Simulation summary

tetragonal URh2B2C (I4/mmm, #139) | r2SCAN (remark: the magnetic order is undecided) | largest site-resolved magnetic moment: 1.99 Bohr magnetons | saturation magnetic polarisation Js: 0.00 T | abs(P(EF)): 0.0 % | energy advantage of parallel spin alignment over the best alternative arrangement: 0.0 meV per magnetic atom
SrBi7Te2 (R-3m) | r2SCAN | net spin moment: 0.04 Bohr magnetons per atom
KTl2Bi (Fm-3m) | r2SCAN+rVV10 | width of the spectral range with hyperbolic behavior: 0.00 eV | CIELAB chroma C*ab: 4 | L* colour parameter: 81 | CIELAB a*: -4 | color coordinate b*: 0.00 | minimum plasma energy over polarizations: 2.47 eV
cubic K2LiCoF6 (Fm-3m, #225) | r2SCAN+rVV10 | E_f: -2.86 eV atom⁻¹
wurtzite magnesium telluride (P6_3mc, #186) | r2SCAN+rVV10 (remark: without LO-TO splitting) | highest optical phonon frequency at Γ: 268 cm⁻¹
orthorhombic ScHf2P (Pnma, #62) | r2SCAN | atomic volume: 19.6 Å^3/atom
cubic lutetium(III) fluoride (Pm-3m, #221) | r2SCAN | ρ: 4.96 g/cm³ | cohesive energy (E_coh): 6.05 eV atom⁻¹ [lab value: LuF3 (Pnma): density 8.3 g/cm³]
K2BaTa2O7 (I4/mmm) | r2SCAN, of the electrons alone, at long wavelengths | refractive index: 1.984 | optical birefringence: 0.135
YB3O6 (P63/m) | r2SCAN | ε_inf: 2.28 | min. optical phonon freq. (Γ point): 34 cm⁻¹ | max. Gamma-point phonon frequency (incl. LO/TO splitting): 1516 cm⁻¹
TlSbSe2 (C2/c) | r2SCAN | net spin moment: 0.00 Bohr magnetons per atom
hexagonal RbCl5 (P6_3/mmc, #194) | HSE06, on the structure from r2SCAN+rVV10, of the electrons alone, at long wavelengths | n_HSE06: 1.915 | birefringence Δn calculated with HSE06: 1.111
hexagonal BaPtBi (P-6m2, #187) | r2SCAN | net spin moment: 0.00 Bohr magnetons per atom
monoclinic lanthanum orthoniobate | r2SCAN+rVV10 | atomic volume: 13.8 Å^3/atom [lab value: volume 13.95 Å³/atom (diffraction)]
trigonal KNa2Li(SO4)2 (P3, #143) | r2SCAN | E_f: -2.00 eV atom⁻¹
tetragonal SrPt2Al2 (I4/mmm, #139) | r2SCAN | E_f: -0.94 eV atom⁻¹
tetragonal KHgI (P4/nmm, #129) | DD-r2SCANH with spin-orbit coupling | bandgap difference (lowest direct − fundamental, DD-r2SCANH): 0.05 eV
trigonal LiYS2 (P-3m1, #164) | r2SCAN | largest principal effective mass of holes: 5.54 m_e | separation ΔE between the top valence band and the next lower band at the hole band edge: 0.00 eV | smallest vertical energy difference between the electron band and the next band near the CB edge: 3.04 eV | minimum splitting between the top two valence bands near the VBM: 0.00 eV | energy of the lowest opposite-spin conduction state above the conduction band minimum: 0.00 eV | abs(Ev↑ − Ev↓): 0.00 eV
trigonal In3NbS2 (P-3m1, #164) | optB86b-vdW | E_f: -0.61 eV atom⁻¹
orthorhombic CsCdIn2 (Cmcm, #63) | r2SCAN+rVV10 | ρ: 5.09 g/cm³ | decomposition energy ΔEd (compound minus competing phases): 169 meV atom⁻¹ | cohesive energy (E_coh): 1.92 eV atom⁻¹ | density of states at the Fermi energy: 0.50 per eV per atom
trigonal AgMgInBr6 (P312, #149) | r2SCAN, averaged at 300 K | mean hole effective mass mh*: 1.66 m_e
Heusler Ru2TiSn (Fm-3m, #225) | r2SCAN | atomic volume: 15.3 Å^3/atom
trigonal KBaCu2Sb2 (P-3m1, #164) | r2SCAN | atomic volume: 29.4 Å^3/atom
tetragonal CsRh2As2 (I4/mmm, #139) | PBEsol | 300 K nanowire resistivity for a square cross section 8 nm on a side: 34.0 μΩ·cm
tetragonal YCoC (P4_2/mmc, #131) | r2SCAN+rVV10 | atomic volume: 15.2 Å^3/atom